Tl2TeCl2Br4 in C2/m, (110) surface, 11.9 Å film
functional: HSE
theoretical bandgap energy: 3.1 eV

TaIr2Cu in P4/mmm, #123, substitutional hafnium impurity at the tantalum site (HfTa), 1 in 8
functional: r2SCAN+SOC
D(E) averaged from about 0.4 eV below to about 0.4 eV above EF: 0.281 states/eV per atom

BeZnTe2 in P3m1, (11-20) surface, 10.3 Å film
functional: r²SCAN
γ_surf: 0.3 J/m^2

Sn5PbSiO8 in Imm2, #44, far pair
functional: HSE
theoretical largest gap near EF: 2.192 eV
theoretical E_gap (HOMO-LUMO): 2.192 eV

Co3NiGe8 in C2, #5, neutral vacancy on the germanium sublattice (VGe) (site 2 of 4), 36-atom cell
functional: r2SCAN+rVV10
D(E) averaged from about 0.4 eV below to about 0.4 eV above EF: 0.401 states/eV per atom

silver(I) tricyanomethanide (AgC4N3) in Ima2, #46, substitutional lead impurity at the silver site (PbAg), 1 in 4
functional: DFT-LDA
theoretical largest gap near EF: 2.303 eV
theoretical E_gap (HOMO-LUMO): 0.175 eV

NiNbO4 in C2/m
functional: r²SCAN
D(E) averaged from about 0.4 eV below to about 0.4 eV above EF: 0.368 states/eV per atom

α-PbO2-type germanium(IV) oxide
functional: HSE
theoretical largest gap near EF: 4.071 eV
theoretical E_gap (HOMO-LUMO): 4.071 eV
experiment: GeO2 (rutile, P42/mnm): band gap 4.6 eV (single crystal, spectroscopic ellipsometry)

FrCs3CuBr3 in Amm2, #38
functional: PET-MAD-S 1.6 (machine-learned potential)
Voigt–Reuss–Hill shear modulus: 5.20 GPa
aggregate Young's modulus Y (VRH): 13.15 GPa
highest phonon frequency at q = 0 for the cell used in the calculation: 74.31 1/cm
ΔH_mix relative to Fr4CuBr3 (Cmmm) and Cs4CuBr3 (Cmmm): 1.290 meV atom⁻¹
Poisson's ratio (Hill): 0.265
polycrystalline longitudinal sound velocity: 2.038 km s⁻¹

In5Sn3 in P4/mmm, #123, neutral vacancy on the indium sublattice (VIn) (site 1 of 3), 32-atom cell, Sn-rich
functional: GGA-PBEsol
E_form: 0.4 eV

GeBiTe3 in P-31m, #162, two-dimensional crystal, 2 layers
functional: rVV10
directional harmonic mean hole mass ⟨1/mh*⟩⁻¹: 0.464 m₀

Ca2Cu3Ga in P6_3/mmc, #194, neutral calcium-on-gallium antisite defect (CaGa), 36-atom cell, from the pure elements
functional: r2SCAN+SOC
E_form: 2.9 eV